Computed values

compound; symmetry; case; functional; remark; result; measured
Ga2BN3; Amm2; -; DD-r2SCANH; -; calculated band gap 4.21 eV; -
Pt3Ni2CuAl9; P3m1; Ga substituting for Pt (site 1 of 3), 1 in 9; r2SCAN+rVV10+SOC; -; density of states N(E) averaged over approximately E_F ± 0.4 eV 0.189 states/eV per atom; -
GaAl2As3; P63mc; (10-10) surface, 3.5 Å film; HSE; -; calculated lowest direct bandgap 2.916 eV; -
ordered In0.5Ga0.5P; R-3m; Cd substitutional on In, 1 of 8 replaced; LDA; doubtful: it includes the strain energy of another functional's geometry; energy of substitution 0.44 eV; -
Mg-Sc-Pt compound Mg2Sc2Pt3; R-3m; (10-11) surface, 11.6-Å-thick slab; r2SCAN+SOC; doubtful: it includes the strain energy of another functional's geometry; surface energy γ 1.53 J/m²; -
cesium strontium cadmium arsenide Cs2SrCdAs2; P-4m2; neutral Ar in an interstitial position, 48-atom host supercell; r²SCAN; -; "calculated widest DOS gap near the Fermi level E_F 1.055 eV; calculated energy gap between occupied and unoccupied states 1.055 eV"; -
Nb-Ir compound NbIr; P4/mmm; W substitutional on Ir, 1 of 16 replaced; GGA-PBEsol; -; density of states N(E) averaged over approximately E_F ± 0.4 eV 0.809 states/eV per atom; -
potassium strontium niobium oxide KSrNb2O6; Cmmm; C substitutional on O (site 1 of 2), 1 of 18 replaced; AM05; doubtful: it includes the strain energy of another functional's geometry; energy of substitution 6.86 eV; -
TiMo2RuN4; P-3m1; -; r2SCAN+D3(BJ)-ATM; -; formation enthalpy -0.60 eV per atom; -
Ni-In-Sn compound Ni6InSn; P4/mmm; neutral Ni vacancy defect (next to 4 In and 8 Ni), 32-atom host supercell; GGA-PBEsol; -; "density of states N(E) averaged over approximately E_F ± 0.4 eV 1.130 states/eV per atom; spin polarisation in the vicinity of the Fermi level -10.60 %; largest atomic spin magnetic moment 0.183 Bohr magnetons"; -
Y-Zn-Ga compound Y4ZnGa3; Pmm2; -; vdW-DF2; -; density of states N(E) averaged over approximately E_F ± 0.4 eV 1.002 states/eV per atom; -
Ca2Ir2In; P4/mbm; -; HSE; -; density of states N(E) averaged over approximately E_F ± 0.2 eV 0.186 states/eV per atom; -
W-Al compound WAl; Fd-3m; (001) surface, 10.9-Å-thick slab; EAM (force field); -; surface energy γ 1.87 J/m²; -
hafnium tantalum niobium carbide Hf2Ta2NbC5; I4/mmm; -; GGA-PBEsol; without LO-TO splitting; ω_max(Γ) 653 cm-1; -
Hf2PtSe4Te2; -; neutral Te-on-Se antisite (site 2 of 4) in a sheet, 27-atom host supercell, chemical potentials taken from the elemental phases; LDA; doubtful: it includes the strain energy of another functional's geometry; E_form 0.65 eV; -
(010) arsenopyrite-type FeAsSe surface; -; 8.7-Å-thick slab; HSE; -; calculated lowest direct bandgap 0.890 eV; bulk FeAsSe (P21/c): band gap = 0.6 eV (Arrhenius slope of resistivity)
ilmenite cadmium metastannate; -; N substitutional on O, 1 of 24 replaced; r²SCAN; -; "cell length a 5.483 Å; c-axis lattice parameter 15.04 Å; average bond length at the dopant site (3 nearest neighbors) 2.158 Å; volume change per atom 0.491 %"; -
Ag-Sn compound Ag2Sn; I4/mmm; -; HSE; -; density of states N(E) averaged over approximately E_F ± 0.2 eV 0.274 states/eV per atom; -
CaLaCuTe3; Cmcm; neutral Cu interstitial, 36-atom cell, from the pure elements; HSE; doubtful: it includes the strain energy of another functional's geometry; E_form 1.09 eV; -
ZrNbSe4; P2/m; sheet, 1 layer; r2SCAN+D3(BJ); doubtful; vacuum work function 5.17 eV; -
Heusler MnCo2Si; Fm-3m; As substitutional on Si, 1 of 8 replaced; r2SCAN+rVV10; -; energy of substitution 1.08 eV; -
monoclinic aluminum orthoniobate; -; -; r2SCANh; -; "calculated widest DOS gap near the Fermi level E_F 4.992 eV; calculated energy gap between occupied and unoccupied states 4.992 eV"; -
Mg2ScZn; I4/mmm; (100) surface, 4.5 Å film; r²SCAN; -; vacuum work function 3.65 eV; -
RbGaPH; P3m1; (11-20) surface, 3.9 Å film; r²SCAN; -; calculated lowest direct bandgap 2.420 eV; -